Simulation summary

Formula  Space group  Case  Method  Remark  Result  measured
RbNa3Hg4  Pmma, No. 51  -  r2SCAN meta-GGA  -  D_calc 6.64 g/cm3; energy relative to competing phases 22 meV atom⁻¹; cohesive energy 0.97 eV/atom; N(EF) 0.35 per eV per atom  -
Nb5Te4 (210)  I4/m, No. 87  -  r2SCAN meta-GGA  -  E_surf 0.4 J/m^2  -
Li6Si2O7  P-421m, No. 113  -  r2SCAN meta-GGA  -  formation energy from the elements -2.6 eV/atom  -
Mn2Fe3Si  I41/amd, No. 141  -  r2SCAN meta-GGA  -  magnetic moment 0.0 μ_B/atom  -
CoInF6  R-3, No. 148  -  r2SCAN meta-GGA  -  bulk modulus K 29 GPa  -
Ba3Sn2O7  I4/mmm, No. 139  -  r2SCAN meta-GGA  -  bulk modulus K 125 GPa  -
monoclinic ZnWO4  -  temperature: 300  HSE06 hybrid DFT  -  c-axis lattice thermal conductivity at 300 K from the Boltzmann transport equation with HSE06 5.36 W m-1 K-1  thermal conductivity = 4.54 W/(m K) (along c, 300 K, steady-state longitudinal heat flow)
Sc3Ni2In3  P-62m, No. 189  -  r2SCAN meta-GGA  -  atomic volume 19 Å³/atom  -
Ca2MoO4  Pbam, No. 55  -  HSE06 hybrid DFT  the magnetic order is undecided  magnetic moment 0.3 μ_B/atom  -
Zr6CO2  P-31m  -  r2SCAN meta-GGA  -  magnetic moment 0.0 μ_B/atom  -
HfTi3  P63/mmc, No. 194  -  r2SCAN meta-GGA  -  current spin polarization (I_maj − I_min)/(I_maj + I_min) 0.00 %; lowest plasma frequency ωp along any direction 3.60 eV; max. eigenvalue of the ωp tensor 3.60 eV; resistivity scaling figure of merit ρ0 × λ 13.3 10⁻¹⁶ Ω m²; best-axis ρλ product 12.1 10⁻¹⁶ Ω m²; ρλ along the worst axis 14.1 10⁻¹⁶ Ω m²  -
Sr2NiIr2  Immm, No. 71  -  r2SCAN meta-GGA  -  formation energy from the elements -0.3 eV/atom  -
Sr2GaTaO6  I4/m, No. 87  -  r2SCAN+U  -  formation energy from the elements -3.1 eV/atom  -
Y2Ge  Cmcm  -  DFT (PBEsol)  -  theoretical E_gap 0.0 eV  -
HgCd2Te2Se  I-4m2, No. 119  wavelength: 850, thickness: 600, diameter: 5, bias: 1.2, gap: HSE06, bands: hse06, hole mobility: 27  HSE06, with r2SCAN's spin-orbit correction  with an input set by hand  theoretical band gap energy Eg of the photodiode material 0.57 eV  -
Mg2Pd7Hg3  I4/mmm, No. 139  -  r2SCAN meta-GGA  -  G 41 GPa; Young's modulus 111 GPa  -
LaGeSbO6  P312, No. 149  -  r2SCAN meta-GGA  -  D_calc 5.97 g/cm3; energy relative to competing phases -37 meV atom⁻¹; cohesive energy 5.41 eV/atom  -
Cu2ZnSnSeS3  Cm, No. 8  -  HSE06 hybrid DFT  -  atomic volume 21 Å³/atom  -
InCr(BO3)2 (10-14)  R-3, No. 148  -  r2SCAN+U+rVV10  -  ionization energy 6.7 eV  -
CuZn2AlTe4  I-42m, No. 121  temperature: 600, bands: hse06, doping: 20  Boltzmann transport at a constant relaxation time (r2SCAN's bands fitted to HSE06's, with spin-orbit coupling)  -  CRTA Seebeck coefficient α at a p-type carrier density of 10²⁰ cm⁻³ and 600 K 176 μV K⁻¹; p-type conductivity mass at 600 K and a doping level of 10²⁰ cm⁻³ 0.55 m_0; complexity factor (p-type, 10²⁰ carriers/cm³, 600 K) 1.9; power factor S²σ at optimal hole doping at 600 K for a relaxation time of 10 fs 17.1 μW/(cm K²); best-axis power factor S²σ at optimal hole doping at 600 K for a relaxation time of 10 fs 17.2 μW/(cm K²); best-to-worst-axis S²σ ratio at 600 K, at the hole concentration that maximizes the best-axis S²σ 1.0  -
PbLa2Se4  I-42d, No. 122  -  r2SCAN meta-GGA  -  EPC constant λ at an n-type doping level of 0.1 electrons/atom (r2SCAN) 0.70; logarithmic average phonon frequency ω_log at a doping of 0.1 electrons per atom in r2SCAN 6.9 meV; anisotropic Tc at a doping of 0.1 electrons per atom (r2SCAN) 2.4 K; Tc at 0.1 e/atom electron doping (r2SCAN) 2.6 K  -
chalcopyrite CuGaTe2  -  temperature: 300  Boltzmann equation in the hybrid HSE06  -  average lattice thermal conductivity at 300 K from the Boltzmann transport equation (HSE06) 9.93 W m-1 K-1; κL along the lowest-κ direction at 300 K (HSE06, BTE) 9.76 W m-1 K-1; anisotropy factor κ_lat(max)/κ_lat(min) at T = 300 K from the BTE with the HSE06 hybrid functional 1.05; avg. phonon linewidth/frequency (300 K, BTE, HSE06) 1.08 %  thermal conductivity = 5.5 W/(m K) (polycrystal, 97% dense, 300 K, absolute steady-state method)
BaSi7P10  P1, No. 1  -  r2SCAN meta-GGA  -  magnetic moment 0.0 μ_B/atom  -
LiBaSb  P63/mmc, No. 194  -  r2SCAN+rVV10  -  theoretical minimum vertical gap between the valence and conduction bands 1.22 eV  -
Hf2SnC MAX phase  -  -  the Boltzmann equation for a metal (r2SCAN, scaled by Ziman's formula, with PBEsol's spin-orbit correction)  -  Ziman resistivity ρe-ph at T = 77 K (r²SCAN plus SOC correction, if any) 2.79 μΩ·cm  -
CuNpSe2  P21/c, No. 14  -  HSE06 hybrid DFT  -  theoretical E_gap 1.3 eV  -
LaRhCd3  P21/m, No. 11  -  r2SCAN meta-GGA  -  formation energy from the elements -0.4 eV/atom  -
PrAl2Si2  P-3m1, No. 164  -  vdW-DF-cx  -  formation energy from the elements -0.4 eV/atom  -
MgZn2Se3  Cmc21, No. 36  -  a fit to the RPA's screening (on r2SCAN's bands)  -  screening wavenumber 1.19 Å⁻¹  -
Ga2Se5  C2/c, No. 15  -  r2SCAN, over all directions  -  average electron effective mass 0.66 m_0  -
CaSiO3  R-3m  -  HSE06 hybrid DFT  -  magnetic moment 0.0 μ_B/atom  -
Ba3Fe2O5  Immm, No. 71  element: Fe  PBEsol+U+V (U and V by linear response)  -  largest magnetic moment on any atom calculated with PBEsol+U+V 3.33 Bohr magnetons  -